CsSbS6 (P21/c) was studied in r²SCAN+rVV10, where its elastic stiffness C11 equals 27.3 GPa, its elastic stiffness C12 equals 7.6 GPa, its elastic stiffness C13 equals 10.6 GPa, its elastic stiffness C22 equals 23.0 GPa, its elastic stiffness C23 equals 11.5 GPa and its elastic stiffness C33 equals 32.1 GPa. Within r2SCAN, tetragonal NiCoMn6 (P4/mmm, #123) is found to have a mean atomic volume of 13 Å³ per atom. Within r2SCAN, monoclinic Bi2PtRh (Pm, #6) is found to have an interband contribution to ε_2 at 0.5 eV of 65, an interband contribution to ε_2 at 0.75 eV of 56, an interband contribution to ε_2 at 1 eV of 50, an interband contribution to ε_2 at 1.25 eV of 44, an interband contribution to ε_2 at 1.5 eV of 37 and an interband contribution to ε_2 at 2 eV of 27. Within r2SCAN, Na3CrV3S8 (R3m) is found to have a Cr 3d electron count per atom (filled states) of 4.7, a mean energy of the filled chromium 3d states measured from the Fermi level of -2.26 eV, a V 3d electron count per atom (filled states) of 3.6, a mean energy of the filled vanadium 3d states measured from the Fermi level of -2.31 eV, a S 3p electron count per atom (filled states) of 4.8 and a mean energy of the filled sulfur 3p states measured from the Fermi level of -3.24 eV. monoclinic Au2EuCe (P21/m, #11) was studied in r2SCAN, where its maximum ρλ over the transport axes equals 24.2 ×10⁻¹⁶ Ω m² and its degree of spin polarization of the current equals -27 %. Within r²SCAN+U shifted to the HSE06 gap, rhombohedral Cr2MnZnO6 (R3, #146) is found to have a direct absorption onset at α = 1 μm⁻¹ of 2.91 eV, a computed blueshift of the absorption onset from the bandgap of 0.12 eV, a direct absorption onset at α = 10 μm⁻¹ of 2.97 eV, an absorption coefficient at 589 nm from direct transitions of 0.00 per μm and a limiting efficiency of a 0.5-micrometre-thick solar cell based on the direct absorption spectrum of 5.4 %. Within r2SCAN, tetragonal Ga2IrRhBa (P4/nmm, #129) is found to have an average volume of barium atoms by Bader partitioning of 23.3 Å3, an average volume of rhodium atoms by Bader partitioning of 20.8 Å3, an average volume of iridium atoms by Bader partitioning of 26.6 Å3 and an average volume of gallium atoms by Bader partitioning of 14.9 Å3. Measurements on C7H7BrN2O (P21) find a volume of 10.89 Å³/atom (150 K, diffraction). Within r²SCAN+rVV10, monoclinic C7H7BrN2O (P21, #4) is found to have a mean atomic volume of 10 Å³ per atom. Within r2SCAN, tetragonal IrRh4Cr3 (I4/mmm, #139) is found to have a magnetic moment of 0.0 Bohr magnetons per atom. rhombohedral NiAg7F12 (R-3, #148) was studied in r²SCAN+U, where its magnetic moment equals 0.2 Bohr magnetons per atom. cubic Np3CaRb4O12 (Im-3m, #229) was studied in r²SCAN+U, where its avg. Bader charge (Rb) equals 0.85 e, its avg. Bader charge (Ca) equals 1.64 e, its avg. Bader charge (Np) equals 2.83 e and its avg. Bader charge (O) equals -1.13 e. Within r²SCAN+rVV10 shifted to the HSE06 gap, C12H14N2O3S (P-1) is found to have a direct absorption onset at α = 1 μm⁻¹ of 3.67 eV, a computed blueshift of the absorption onset from the bandgap of 0.34 eV, a direct absorption onset at α = 10 μm⁻¹ of 3.96 eV, an absorption coefficient at 589 nm from direct transitions of 0.00 per μm and a limiting efficiency of a 0.5-micrometre-thick solar cell based on the direct absorption spectrum of 0.7 %. monoclinic NiSiSe3 (C2/m, #12) was studied in r²SCAN+rVV10, where its nearest-neighbour Si–Se distance equals 2.28 Å and its nearest-neighbour Ni–Se distance equals 2.32 Å. triclinic C14H4Br10 (P-1, #2) was studied in r²SCAN+rVV10, where its electron effective mass m_n* (density of states) equals 1.1 m0, its effective conduction band density of states (300 K) equals 2.8e+19 per cm³, its energy difference between the first and second conduction bands equals 0.39 eV, its m_h equals 2.0 m0, its m*_DOS,h equals 2.6 m0 and its valence band effective density of states N_v at 300 K equals 1.1e+20 per cm³. Within r2SCAN, triclinic BaAsO3 (P1, #1) is found to have an E_form of -2.2 eV atom⁻¹. Within r2SCAN, tetragonal AgCu3Sr2Sb4 (P-4m2, #115) is found to have a g(E_F) of 0.32 per eV per atom.